DFT results

When NbWMoSi6 [Fmm2] is calculated with PBE, the average DOS within approximately ±0.2 eV of the Fermi level is 0.284 states/eV per atom.

We ran HSE03 on InSc2N3 [P-3m1] (-1.2% isotropic strain within the (0001) plane) and found that its calculated electronic band gap is 1.84 eV.

We ran HSE06 on ordered PbHf0.5Ti0.5O3 [Pmm2] (-0.5% isotropic strain within the (001) plane) and found that its calculated electronic band gap is 3.62 eV.

When Al2Nb3Ti3C4 [P-3m1] (-1% isotropic strain within the (0001) plane) is calculated with r2SCAN, the atomic volume is 12.9 Å³ per atom.

When half-Heusler FeTaSb [F-43m] is calculated with LDA, the bulk elastic modulus is 210 GPa.

When GaBP2 [R3m] is calculated with PBE, the atomic volume is 16.1 Å³ per atom.

We ran r2SCAN on NbRh [Pmma] (-1% uniaxial strain along [010]) and found that its average DOS within approximately ±0.2 eV of the Fermi level is 0.921 states/eV per atom, its avg. Fermi velocity v_F is 4.297 10⁵ m/s, its strain energy E_s is 1.611 meV per atom and its σ_uniaxial (tensile > 0) is -3.406 GPa.

When HfSiC2 [P3m1] (ε_[0001] = -2%, uniaxial) is calculated with r2SCAN, the calculated direct gap E_g,dir is 1.892 eV.

When thiogallate-type Al2CdS4 (under biaxial strain of +2.4% in the (110) plane, other dimensions fixed) is calculated with PBE0@PBE, the calculated electronic band gap is 4.35 eV. As measured, unstrained Al2CdS4 (I-4) has a band gap of 3.94 eV (single crystal, 85 K, transmittance and reflectance).

When Sn2CdCa [P4/mmm] (-1.2% isotropic strain within the (001) plane) is calculated with revTPSS, the average DOS within approximately ±0.2 eV of the Fermi level is 0.399 states/eV per atom, the strain energy E_s is 2.585 meV per atom and the avg. in-plane stress (+ = tension) is -1.052 GPa.

When Co2SrP4 [Fddd] is calculated with PBE, the net spin moment is 0.00 μB per atom.

We ran MS2 on CdNb [Pmma] and found that its average DOS within approximately ±0.2 eV of the Fermi level is 0.752 states/eV per atom and its avg. Fermi velocity v_F is 3.947 10⁵ m/s.